First-principles data

delafossite CuScO₂ (R3̄m, No. 166) / DFT (r2SCAN) / ε∞ 5.51 / frequency of the lowest-lying optical mode 138 cm⁻¹ / maximum zone-center phonon frequency with LO-TO splitting 747 cm⁻¹ / largest principal refractive index 2.41 / largest principal Born effective charge of Sc 4.32 e
FeAsSe (P21/c) / DFT (r2SCAN) / ε∞ 23.05 / frequency of the lowest-lying optical mode 124 cm⁻¹ / maximum zone-center phonon frequency with LO-TO splitting 374 cm⁻¹ / largest principal refractive index 4.83 / ⟨Z*⟩(Fe) -5.75 e
TlLaCdSe3 (R3m) / DFT (r2SCAN) / ε∞ 7.00 / lowest zone-center optical phonon frequency 32 cm⁻¹ / maximum phonon frequency ω_max 215 cm⁻¹
InGaS₂ (P1̄, No. 2) / DFT (r2SCAN) / ε∞ 7.52
KLiZnS₂ (I4̄m2, No. 119) / DFT (r2SCAN) / ε∞ 4.08 / frequency of the lowest-lying optical mode 80 cm⁻¹ / maximum zone-center phonon frequency with LO-TO splitting 458 cm⁻¹ / frequency of Li vibrating in phase with its periodic images 402 cm⁻¹
CuGaBr4 (P-42c) / DFT (r2SCAN) / ε∞ 3.72 / frequency of the lowest-lying optical mode 42 cm⁻¹ / maximum zone-center phonon frequency with LO-TO splitting 277 cm⁻¹ / ν(Cu) with the other atoms fixed 108 cm⁻¹
Cs2SrGeO4 (Pmn21) / DFT (r2SCAN) / ε∞ 2.90 / lowest zone-center optical phonon frequency -39 cm⁻¹ / maximum zone-center phonon frequency with LO-TO splitting 792 cm⁻¹
Lu₂(CN₂)₃ (R32, No. 155) / DFT (r2SCAN) / ε∞ 3.65 / lowest zone-center optical phonon frequency 64 cm⁻¹ / maximum zone-center phonon frequency with LO-TO splitting 2267 cm⁻¹ / average frequency of the IR-active modes 157 cm⁻¹
CsLuMo2O8 (P-3m1) / DFT (r2SCAN) / ε∞ 2.83 / lowest zone-center optical phonon frequency 34 cm⁻¹ / maximum zone-center phonon frequency with LO-TO splitting 975 cm⁻¹
TlInS2 (Fd-3m) / DFT (r2SCAN) / ε∞ 11.16; vs expt.: TlInS2 (C2/c): electronic permittivity = 6.55 (in the basal plane, 300 K, Wemple-DiDomenico fit to the visible and near-infrared index)
Li₂MoO₄ (Pmn2₁, No. 31) / DFT (r2SCAN) / ε∞ 2.83
LaBN₂ (P6̄, No. 174) / DFT (r2SCAN) / ε∞ 5.74 / lowest zone-center optical phonon frequency 38 cm⁻¹ / maximum zone-center phonon frequency with LO-TO splitting 1305 cm⁻¹ / average frequency of the IR-active modes 176 cm⁻¹